DFT results

- Cu2Hf (P6/mmm), substitutional Au impurity at the Cu site (Au_Cu), sublattice concentration 1/24: DFT-r2SCAN lattice constant a 4.254 Å, lattice constant c 2.860 Å, average distance from the dopant site to its 3 nearest neighbors 2.539 Å, volumetric strain based on volume per atom 1.124 %
- SnZn2O4 (Cmmm), (1 1 0)-oriented surface, thickness t = 4.8 Å: rigid-ion Morse (force field) surface energy γ 0.81 J m-2
- Zr3GeO (Cmcm), (110) surface, 13.4 Å film: DFT-r2SCAN surface energy γ 1.91 J m-2
- UCs2Br6 (Fm-3m), (1 1 1)-oriented surface, thickness t = 12.7 Å: DFT-PBEsol (remark: doubtful) workfunction 4.09 eV
- AlAsO4 (Cmmm), (1 0 0)-oriented surface, thickness t = 9.0 Å: DFT (LDA) (remark: doubtful: it includes the strain energy of another functional's geometry) surface energy γ 2.63 J m-2
- orthorhombic BeSiN2 (Pna21), substitutional Ag impurity at the Si site (Ag_Si), sublattice concentration 1/8: DFT-PBEsol (remark: doubtful: the cell isn't fully relaxed) energy of substitution 9.80 eV
- B2 RuV, substitutional Cu impurity at the vanadium site (Cu_V), sublattice concentration 1/16: DFT-r2SCAN lattice constant a 2.983 Å, average distance from the dopant site to its 8 nearest neighbors 2.626 Å, volumetric strain based on volume per atom -0.366 %
- Mo2Ir3Rh3 (P-6m2), Pt substituting for Ir, 1 in 9: DFT-r2SCAN energy of substitution 0.21 eV
- Ga2PdRhLa (I-4m2), substitutional Zn impurity at the Ga site (Zn_Ga), sublattice concentration 1/10: DFT-r2SCAN mean density of states in a window of roughly ±0.4 eV centred on E_F 0.581 states/eV per atom
- Sn3Ru8Ti4Ge (Pm-3m): DFT-PBEsol ΔH_f -0.61 eV atom⁻¹
- Y4SiPTeSe (P2/m): DFT-r2SCAN volume 25.5 Å³ per atom
- PdK5O2Br (P4/mmm), substitutional Ca impurity at the K site (Ca_K) (10-fold site), sublattice concentration 1/20: DFT-r2SCAN lattice constant a 5.286 Å, lattice constant c 8.974 Å, average distance from the dopant site to its 2 nearest neighbors 2.157 Å, volumetric strain based on volume per atom -0.423 %
- Bi2SrO4 (C2/m), substitutional K impurity at the Sr site (K_Sr), sublattice concentration 1/4: rev-vdW-DF2 net spin magnetisation per cell 0.999 Bohr magnetons, largest local magnetic moment (spin contribution) 0.230 Bohr magnetons
- A7 Sb: PET-OMat-S (machine-learned potential) volume 32.0 Å³ per atom; vs experimental value: volume = 29.96 Å³/atom (4 K, diffraction)
- GaIn7Te3Se5 (P3m1), substitutional S impurity at the Se site (S_Se) (site 2 of 5), sublattice concentration 1/15: PBEsol+D3 calculated HOMO-LUMO gap 0.148 eV
- RbY2TlS4 (P-6m2), (11-20) surface, 10.0 Å film: DFT-HSE06 valence band maximum below the vacuum level 4.63 eV